When intermetallic MgSc₃Au₂ (space group P4/mmm) is calculated with PET-OMat-S (machine-learned potential), the cell volume per atom is 20.7 A^3/atom.
When intermetallic Pt₃AgGa₂ (space group P4/mmm) is calculated with PET-OMAD-S (machine-learned potential), the cell volume per atom is 14.9 A^3/atom.
We ran N12 on tetragonal TiIr and found that its cell volume per atom is 14.6 A^3/atom. Measurements on it find a volume of 15.21 Å³/atom (diffraction).
We ran HISS on NdAlSi₂ (neodymium aluminum silicide) (space group P3̄m1) and found that its cell volume per atom is 20.4 A^3/atom.
We ran r²SCAN+rVV10 on HfZr₄Se₅Te₅ (space group P3m1) (+1.5% uniaxial strain parallel to [11̄00]) and found that its cell volume per atom is 28.6 A^3/atom.
We ran PET-MAD-S 1.6 (machine-learned potential) on intermetallic TaCoAg (space group Cmcm) (-1.6% uniaxial strain parallel to [010]) and found that its cell volume per atom is 14.9 A^3/atom.
We ran Stillinger-Weber (force field) on Hg4Zn2S3Te3 (space group P3m1) (at 1.5 GPa) and found that its cell volume per atom is 26.7 A^3/atom.
When C₁₀H₄N₂S₂ (space group P2₁/c) (under biaxial strain of +3% in the (010) plane) is calculated with r²SCAN+D3(BJ), the cell volume per atom is 12.6 A^3/atom. Measurements on unstrained C10H4N2S2 (P21/c) find a volume of 12.86 Å³/atom (293 K, diffraction).